DFT results

Q: What does SevenNet-0 (machine-learned potential) give for HfZrNbN3 (space group P3m1)?
A: The volume is 11.7 A^3/atom.

Task: estimate the PBE result for WPdSi (space group Pnma, #62) (-1% biaxial strain in the (001) plane).
Answer: volume 14.6 A^3/atom

Q: What does SevenNet-l3i5 (machine-learned potential) give for B27 FeB (+2.4% biaxial strain in the (001) plane)?
A: The volume is 8.2 A^3/atom.
In experiments on unstrained FeB (Pnma), the volume is 8.23 Å³/atom (300 K, diffraction).

Task: estimate the PBEsol result for Cs2AgYI6 (space group Fm-3m, #225).
Answer: volume 41.9 A^3/atom

Task: estimate the PBEsol result for Mg2Sn3O8 (space group C2/m, #12).
Answer: volume 12.5 A^3/atom

Q: What does PET-MAD-S 1.6 (machine-learned potential) give for GeP3 (space group R-3m, #166) (at 2 GPa)?
A: The volume is 17.2 A^3/atom.
When GeP3 (R-3m) at ambient pressure is measured, the volume is 17.81 Å³/atom (diffraction).

Q: What does PBE give for MnFe2 (space group P-3m1, #164) (-0.75% biaxial strain in the (10-10) plane)?
A: The volume is 11.2 A^3/atom.

Q: What does PBE give for Cd3CS (space group Pmmm, #47)?
A: The volume is 20.7 A^3/atom.

Q: What does PBEsol give for RuOS (space group Cmmm, #65)?
A: The volume is 13.4 A^3/atom.

Q: What does PBE give for LaTiTaO6 (space group Pna21, #33) (-1.5% biaxial strain in the (001) plane)?
A: The volume is 12.6 A^3/atom.

Q: What does PBEsol give for Hf3Ti3C4 (space group P3m1, #156) (at 8 GPa)?
A: The volume is 12.9 A^3/atom.

Q: What does PBEsol give for InGa4AsSb4 (space group R3m, #160) (-1% biaxial strain in the (0001) plane)?
A: The volume is 28.2 A^3/atom.

Task: estimate the r²SCAN+rVV10 result for BN (space group Fm-3m).
Answer: volume 5.3 A^3/atom
As measured, BN (F-43m) has a volume of 5.91 Å³/atom (diffraction).

Task: estimate the PBE result for SnSiO4 (space group Cmmm).
Answer: volume 10.3 A^3/atom

Q: What does r²SCAN give for Pt7PdGeSi7 (space group Pm) (+1.5% uniaxial strain along [001])?
A: The volume is 15.3 A^3/atom.

Q: What does PBE+D3 give for anti-Ruddlesden-Popper Sr4P2O (space group I4/mmm, #139) (+1.5% biaxial strain in the (001) plane)?
A: The volume is 27.1 A^3/atom.